Computed values

OFR2 predicts that tetragonal NpSi₃ in P4/mmm, no. 123 has a near-Fermi-level density of states (DOS, window half-width ≈ 0.4 eV) of 0.999 states/eV per atom and a maximum local spin moment of 2.552 Bohr magnetons.
BLYP gives tetragonal SnFeMg in P4/nmm, no. 129 (+−+− spin arrangement) a near-Fermi-level density of states (DOS, window half-width ≈ 0.4 eV) of 0.867 states/eV per atom, a maximum local spin moment of 2.573 Bohr magnetons and a ΔE vs. the FM-start solution of 87.57 meV per Fe atom.
MS-B86bl gives Ti4BC in Imma (at 16 GPa) a near-Fermi-level density of states (DOS, window half-width ≈ 0.4 eV) of 0.634 states/eV per atom.
AM05 predicts that MnRu4Pb3 in I4/mmm has a near-Fermi-level density of states (DOS, window half-width ≈ 0.4 eV) of 0.672 states/eV per atom and a maximum local spin moment of 3.528 Bohr magnetons.
GAM gives tetragonal IrTaGe in P4̄2m, no. 111 a near-Fermi-level density of states (DOS, window half-width ≈ 0.4 eV) of 0.270 states/eV per atom.
GFN1-xTB (tight binding) predicts that spinel Ti₂MgO₄ (+2.4% strain along the [111] axis, no transverse cell relaxation) has a near-Fermi-level density of states (DOS, window half-width ≈ 0.4 eV) of 1.149 states/eV per atom, a ΔE vs. the undeformed cell of 3.451 meV per atom and an axial stress under uniaxial loading (tensile positive) of 4.643 GPa.
DFT-PBEsol predicts that tetragonal Ni₂La₃S₆ in I4/mmm, no. 139 (biaxially strained by +2.4% in the (001) plane) has a near-Fermi-level density of states (DOS, window half-width ≈ 0.4 eV) of 0.547 states/eV per atom, a ΔE vs. the undeformed cell of 13.17 meV per atom and a half-trace of the in-plane stress tensor (compression negative) of 3.935 GPa.
DFT-PBEsol predicts that Au2CuAlTe4 in Aem2 (at 1.5 GPa) has a near-Fermi-level density of states (DOS, window half-width ≈ 0.4 eV) of 0.500 states/eV per atom.
r²SCAN+rVV10 predicts that orthorhombic CoZrSi in Pnma, no. 62 (biaxially strained by -1.2% in the (010) plane) has a near-Fermi-level density of states (DOS, window half-width ≈ 0.4 eV) of 0.654 states/eV per atom, a ΔE vs. the undeformed cell of 4.336 meV per atom and a half-trace of the in-plane stress tensor (compression negative) of -4.070 GPa.
r²SCAN+D3(BJ) gives trigonal GeSn₃S₆Te₂ in P3m1, no. 156 (strained +2.25% in shear between [112̄0] and [11̄00]) (remark: doubtful: the average over energy may be far from the value at the Fermi level itself, and can even change the other way) a near-Fermi-level density of states (DOS, window half-width ≈ 0.4 eV) of 0.236 states/eV per atom.
DFT-PBEsol gives trigonal Cr₂Se₃ in P3̄1c, no. 163 (under biaxial strain of +3% in the (0001) plane, other dimensions fixed) a near-Fermi-level density of states (DOS, window half-width ≈ 0.4 eV) of 0.331 states/eV per atom, a spin polarization around the Fermi energy of 89.39 %, a maximum local spin moment of 3.029 Bohr magnetons, a ΔE vs. the undeformed cell of 15.74 meV per atom and a half-trace of the in-plane stress tensor (compression negative) of 4.229 GPa. In experiments on unstrained Cr2Se3 (R-3), the ordered moment is 2.6 μB (for Cr, 6.5 K, quoted from the magnetic structure study of Adachi et al.).
DFT-r2SCAN gives trigonal Ga₃B₂SbN₃As₃ in P31m, no. 157 (under 4.5 GPa pressure) a near-Fermi-level density of states (DOS, window half-width ≈ 0.4 eV) of 0.195 states/eV per atom.
BEEF-vdW gives Ta2OsIr2NiZn2 in C2 a near-Fermi-level density of states (DOS, window half-width ≈ 0.4 eV) of 0.435 states/eV per atom.
DFT-HSE06 predicts that rhombohedral Ni₂Co₂RuSi₁₀ in R3m, no. 160 (under 12 GPa pressure) has a near-Fermi-level density of states (DOS, window half-width ≈ 0.4 eV) of 0.198 states/eV per atom.
optB86b-vdW predicts that cubic V₄SiSe₈ in F4̄3m, no. 216 has a near-Fermi-level density of states (DOS, window half-width ≈ 0.4 eV) of 0.656 states/eV per atom, a spin polarization around the Fermi energy of 32.99 % and a maximum local spin moment of 1.629 Bohr magnetons.
DFT (LDA) gives trigonal Sn₄VTe₁₀ in P3̄m1, no. 164 a near-Fermi-level density of states (DOS, window half-width ≈ 0.4 eV) of 0.778 states/eV per atom, a spin polarization around the Fermi energy of 21.00 % and a maximum local spin moment of 2.347 Bohr magnetons.
DFT-r2SCAN predicts that CdHgSe2 in P4/mmm (at 0.5 GPa) has a near-Fermi-level density of states (DOS, window half-width ≈ 0.4 eV) of 0.378 states/eV per atom.
DFT-r2SCAN gives orthorhombic TiW₃S₆Te₂ in Imm2, no. 44 a near-Fermi-level density of states (DOS, window half-width ≈ 0.4 eV) of 0.335 states/eV per atom.
DFT-PBEsol predicts that rhombohedral Sn₃La₄ in R3̄, no. 148 has a near-Fermi-level density of states (DOS, window half-width ≈ 0.4 eV) of 0.894 states/eV per atom, a Hill-averaged shear modulus GH of 19.90 GPa, an E_VRH of 52.31 GPa, a C11 of 76.58 GPa, a C12 of 38.89 GPa and a C13 of 36.90 GPa.
WC gives B5Al3N4As4 in R3m a near-Fermi-level density of states (DOS, window half-width ≈ 0.4 eV) of 0.141 states/eV per atom.
DFT-r2SCAN predicts that monoclinic Sc₂GeSe in C2/c, no. 15 has a near-Fermi-level density of states (DOS, window half-width ≈ 0.4 eV) of 0.183 states/eV per atom and a relative energy vs. Pmmn ordering of -10.74 meV per atom.
DFT-PBEsol gives tetragonal V₄NO in I4₁md, no. 109 (using the Ti₄NO cell parameters) a near-Fermi-level density of states (DOS, window half-width ≈ 0.4 eV) of 1.008 states/eV per atom.
DFT-PBEsol gives rhombohedral NiNb₇ in R3̄m, no. 166 (+0.5% strain applied along the [112̄0] axis) a near-Fermi-level density of states (DOS, window half-width ≈ 0.4 eV) of 0.970 states/eV per atom, a ΔE vs. the undeformed cell of 0.215 meV per atom and an axial stress under uniaxial loading (tensile positive) of 0.706 GPa.
optB86b-vdW gives monoclinic Al₇Ni₂Nb₂Ta in Cm, no. 8 (+1.5% strain applied along the [010] axis) a near-Fermi-level density of states (DOS, window half-width ≈ 0.4 eV) of 0.617 states/eV per atom.